First-principles data

According to SCAN, $\mathrm{v_{In}}^{0}$ in chalcopyrite LiInSe$_{2}$ (space group I$\bar{4}$2d, no. 122) (supercell of 32 atoms) has a calculated widest gap near the Fermi level of 1.924 eV and a calculated gap between filled and empty levels of 0.000 eV. Experiment gives undoped LiInSe2 (Pna21) a band gap of 2.83 eV (300 K, UV-vis-NIR transmission).

According to PET-MAD-S 1.6 (machine-learned potential), AgCuF$_{4}$ (space group P2$_{1}$/c, no. 14) has a lowest optical phonon at the zone centre (negative if imaginary) of -34.83 cm⁻¹.

At the r2SCAN meta-GGA level, the (111) facet of CeB$_{6}$ (space group Pm$\bar{3}$m, no. 221) (thickness t = 4.7 Å) (remark: doubtful) shows a work function of 4.11 eV. In the lab, it shows a work function of 2.71 eV (single crystal, (111) face, thermionic emission).

At the DFT-LDA level, the (11-20) surface of Mg4SeTe3 (space group P3m1) (11.3 Å film) shows an electron affinity of 3.82 eV.

According to DFT-LDA, ordered In$_{0.5}$Al$_{0.5}$P$_{0.5}$As$_{0.5}$ (space group Pmm2, no. 25) has a calculated band gap of 0.32 eV.

At the optB88-vdW level, vanadium on the Mo site in NbMoSe$_{4}$ (space group P$\bar{6}$m2, no. 187) (substitution level 1/4) (remark: doubtful: it includes the strain energy of another functional's geometry) shows a substitution energy of -0.03 eV.

At the GGA-PBE level, the (010) facet of PdNiGe$_{2}$ (space group P2$_{1}$/m, no. 11) (thickness t = 7.1 Å) shows a mean distance to the nearest neighbour of 2.384 Å, a distance between the film's outermost nuclei of 5.327 Å and a shortest distance between two atoms of 2.314 Å.

At the GGA-PBEsol level, the (110) facet of B2 CoFe (space group Pm$\bar{3}$m, no. 221) (thickness t = 12.1 Å) shows a work function of 4.92 eV.

According to HSE06@PBE, the (010) surface of InGaAl2P4 (space group Cm) (7.9 Å film) has a calculated smallest direct gap of 2.395 eV.

According to GGA-PBEsol, Na2Li2Ta3NbO12 (space group R3) has an energy of formation of -2.71 eV per atom.

According to HSE06@PBE, a freestanding sheet of ordered In$_{0.5}$Ga$_{0.5}$S (space group R3m, no. 160) (2L) has a calculated band gap of 2.20 eV.

According to PBE0@PBE, HfGeSi$_{2}$O$_{8}$ (space group Pmmm, no. 47) has a calculated band gap of 4.23 eV.

According to PBE+D3(BJ), $\mathrm{Sb_{S}}$ in ordered GaTe$_{0.5}$Se$_{0.25}$S$_{0.25}$ (space group P3m1, no. 156) (substitution level 1/4) has a lattice constant a of 3.935 Å, a lattice constant c of 16.01 Å, a mean distance from the doped site to its 3 nearest neighbours of 2.629 Å and a change in volume per atom of 1.345 %.

At the PET-OMat-S (machine-learned potential) level, the (110) facet of tetragonal SiS$_{2}$ (space group I$\bar{4}$2d, no. 122) (thickness t = 13.4 Å) shows a surface energy of 0.56 J/m².

At the GGA-PBEsol level, the (010) facet of pyrite-type PdSe$_{2}$ (thickness t = 12.7 Å) shows a surface energy of 0.35 J/m².

According to r²SCAN+rVV10, the (10-10) surface of hcp Sc (space group P63/mmc) (11.5 Å film) has a work function of 3.71 eV. Experiment gives Sc (P63/mmc) a work function of 3.6 eV.

According to GGA-PBEsol, the (100) facet of Ca$_{3}$H$_{2}$I$_{4}$ (space group I4/mmm, no. 139) (thickness t = 13.4 Å) has an ionization potential of 6.00 eV.

According to revPBE+D3(BJ), $\mathrm{v_{S}}^{0}$ in KAuS (space group Cmcm, no. 63) (24-atom supercell, elemental reference states) (remark: doubtful: it includes the strain energy of another functional's geometry) has a defect formation energy of 3.02 eV.

At the GGA-PBEsol level, the (10$\bar{1}$0) facet of TiMoN$_{2}$ (space group P$\bar{3}$m1, no. 164) (thickness t = 9.8 Å) shows a surface energy of 2.23 J/m².

At the GGA-PBEsol level, YPtCu$_{4}$ (space group F$\bar{4}$3m, no. 216) shows a density of states within about 0.4 eV of the Fermi level of 0.477 states/eV per atom.

At the PET-OMAD-S (machine-learned potential) level, ordered InP$_{0.6}$Sb$_{0.4}$ (space group I$\bar{4}$m2, no. 119) shows an elastic constant C44 of 30.26 GPa, a Poisson's ratio (Hill average) of 0.314, a Vickers hardness (empirical estimate) of 3.430 GPa, a longitudinal speed of sound in a polycrystal of 3.998 km/s, a transverse speed of sound in a polycrystal of 2.080 km/s and an elastic Debye temperature of 226.1 K.

At the GGA-PBE level, a (010) film of Cu2Al3 (about 9 Å thick ({331} on the underlying cubic axes)) shows a density of states within about 0.2 eV of the Fermi level of 0.364 states/eV per atom.

According to r²SCAN+D3(BJ), $\mathrm{v_{W}}^{0}$ (next to 2 Ge and 8 Si) in ordered WGe$_{0.5}$Si$_{1.5}$ (space group Amm2, no. 38) (supercell of 36 atoms) has a density of states within about 0.4 eV of the Fermi level of 0.123 states/eV per atom.

According to RPBE, the (100) facet of ordered Zr$_{0.5}$Ti$_{0.5}$Si (space group Pmn2$_{1}$, no. 31) (thickness t = 5.6 Å) (remark: doubtful: it includes the strain energy of another functional's geometry) has a surface energy of 1.64 J/m².